Simulation summary

Compound & Space group & Case & lab value & Theory & Remark & Result \\
\hline
Ti$_3$W$_3$Al$_2$C$_4$ & No. 164 & -1.5% biaxial strain in the (10-10) plane & - & PET-MAD-S 1.6 (machine-learned potential) & - & volume per atom 12 A^3/atom \\
ordered HgS$_{0.4}$Se$_{0.4}$Te$_{0.2}$ & No. 44 & Imm2 order with 29% unlike pairs & - & PBEsol & - & cell length a 4.338 Å; cell length b 4.338 Å; unit cell dimension c 30.40 Å; D$_{calc}$ 7.851 g cm⁻³; ⟨d$_{NN}$⟩ 2.629 Å \\
Hf$_2$Nb$_2$Mo$_2$C$_5$ & No. 8 & - & - & PBEsol & - & volume per atom 12 A^3/atom \\
Mg$_6$ZnO$_7$ & No. 166 & - & - & PBE & - & electron effective mass 0.42 mₑ \\
TiCu & No. 166 & - & TiCu (P4/nmm): formation enthalpy -22.25 kJ/mol (calorimetry) & PBEsol & - & formation energy from the elements 0.1 eV atom⁻¹ \\
LiRuN & No. 186 & +0.8% biaxial strain in the (0001) plane & - & PBE & - & volume per atom 13 A^3/atom \\
W3MoS8 & P-6m2 & -3% biaxial strain in the (0001) plane & - & PBE+D3(BJ) & - & strain perpendicular to the (0001) plane 1.028 % \\
zincblende HgSe & No. 216 & - & Debye temperature 151 K (zincblende, from elastic constants, low-temperature limit) & PBEsol & - & polycrystalline P-wave velocity 2.974 km/s; transverse elastic wave velocity in the polycrystal 1.344 km/s; Debye temperature Θ$_D$ from the average sound velocity 146.8 K \\
ordered Sn$_{0.5}$Si$_{0.5}$O$_2$ & No. 65 & - & - & PW91 & - & calculated band gap 1.9 eV \\
B2 RuSi & - & +1.2% shear strain between [001] and [110] & - & PBEsol & without LO-TO splitting & highest Γ-point phonon frequency 254 cm⁻¹ \\
cubic Ba$_2$BiTaO$_6$ & No. 225 & - & Ba2BiTaO6 (R-3): band gap 3.2 eV (film, 40 nm, optical absorption) & PBEsol & - & calculated lowest direct band-gap energy E$_{dir}$ 2.592 eV \\
ordered TiTe$_{1.5}$S$_{0.5}$ & - & freestanding sheet & - & LDA & doubtful: it includes the strain energy of another functional's geometry & formation energy from the elements -0.7 eV atom⁻¹ \\
IrNi$_3$Ge$_2$Si$_2$ & No. 6 & +4.5% biaxial strain in the (100) plane & - & PBEsol & - & cell length a 5.057 Å; cell length b 3.565 Å; unit cell dimension c 6.108 Å; D$_{calc}$ 8.591 g cm⁻³; ⟨d$_{NN}$⟩ 2.359 Å; shortest Ge–neighbor distance in the first coordination shell 2.380 Å \\
BaSr$_2$O$_3$ & No. 164 & -2% uniaxial strain along [0001] & - & PBEsol & - & cell length a 3.728 Å; unit cell dimension c 8.948 Å; D$_{calc}$ 5.558 g cm⁻³; ⟨d$_{NN}$⟩ 2.602 Å; shortest Ba–neighbor distance in the first coordination shell 2.690 Å; d$_{max}$ from Ba to its first coordination shell 2.690 Å \\
Mn$_2$HgSi & No. 47 & on the lattice of Mn2HgGe & - & PBEsol & - & electronic DOS in a window of about ±0.2 eV centered on the Fermi energy 0.842 states/eV per atom; ⟨v$_F$⟩ 2.693 10⁵ m/s; degree of spin polarisation around E$_F$ -22.20 %; largest atomic spin magnetic moment 2.796 Bohr magnetons \\
TaNb3V2N6 & P3m1 & +1.5% biaxial strain in the (0001) plane, other dimensions held & - & MACE-MPA-0 (machine-learned potential) & - & total energy per atom referenced to zero strain 10.52 meV per atom; ⟨σ$_∥$⟩ (tension positive) 10.57 GPa \\
Li$_2$Ba$_2$Mg$_2$O$_5$ & No. 164 & - & - & HSE06@PBE & - & calculated lowest direct band-gap energy E$_{dir}$ 3.555 eV \\
Rb$_{12}$IClBr$_{10}$ & No. 12 & at 3 GPa & - & PBEsol & - & volume per atom 30 A^3/atom \\
CsPbCl$_3$ & No. 160 & +0.5% biaxial strain in the (0001) plane & - & HSE06@PBE & - & calculated band gap 2.5 eV \\
WMo$_2$ & No. 12 & - & - & r2SCAN & - & electronic DOS in a window of about ±0.2 eV centered on the Fermi energy 0.488 states/eV per atom \\
CdB$_2$I$_8$ & No. 164 & - & - & PBE+D3(BJ) & - & formation energy from the elements -0.3 eV atom⁻¹ \\
w-BN & P63mc & -2.4% uniaxial strain along [1-100] & unstrained BN (F-43m): volume 5.91 Å³/atom (diffraction) & revPBE & - & volume per atom 6 A^3/atom \\
CsLaMoO$_5$ & No. 129 & - & - & PET-MAD-S 1.6 (machine-learned potential) & - & volume per atom 19 A^3/atom \\
RbWAs$_2$F & No. 123 & - & - & PET-MAD-S 1.6 (machine-learned potential) & - & min. optical phonon freq. at Γ (imag. as negative) 56.73 cm⁻¹ \\